First-principles data

According to DFT-r2SCAN, cubic Rb2AgSbCl6 (-1.2% biaxial strain parallel to (111)) has a mean electron mass of 0.36 m_e.

According to DFT (LDA), indium monotelluride in Fm-3m has a volume of 28 Å³/atom. In the lab, it shows a volume of 29.22 Å³/atom (diffraction).

According to r²SCAN+rVV10, SrGeCO in P3m1 has an energy of formation of 0.1 eV/atom.

At the RPBE level, Be2GaN2Cl in P-6m2 shows a calculated band gap of 0.9 eV.

According to rev-vdW-DF2, TaReSe4 in P2/m has a density of states within about 0.2 eV of the Fermi level of 0.332 states/eV per atom.

At the MACE-MPA-0 (machine-learned potential) level, ordered Ga0.5Al0.5Sb in Cm shows a shear modulus (Hill average) of 25.66 GPa, a Young's modulus (Hill average) of 65.93 GPa, a Poisson's ratio (Hill average) of 0.285, a Vickers hardness (empirical estimate) of 3.875 GPa, a longitudinal speed of sound in a polycrystal of 4.243 km/s and a transverse speed of sound in a polycrystal of 2.328 km/s. When Ga0.5Al0.5Sb (alloy, F-43m) is measured, the Knoop hardness is 335 kgf/mm² (polycrystal).

According to DFT-PBEsol, CdMg2ZnTe4 in P-42m (+2% axial strain along [100] at fixed cross-section) has a calculated smallest direct gap of 1.383 eV.

According to DFT-PBEsol, GeC3O8 in C2 has a mean electron mass of 0.88 m_e.

At the DFT-PBEsol level, Ga3PAs2 in Cm shows a volume of 22 Å³/atom.

According to DFT-PBE, Hf5C2N3 in R-3m (+2.4% biaxial strain parallel to (0001)) has a volume of 12 Å³/atom.

At the revPBE level, LiCuBi2S6 in R3 (+1.2% biaxial strain parallel to (0001)) shows a calculated band gap of 0.0 eV.

According to PBE+U, KNa3EuSn6 in P6_3/mmc has a lattice constant a of 10.56 Å and a lattice constant c of 7.195 Å.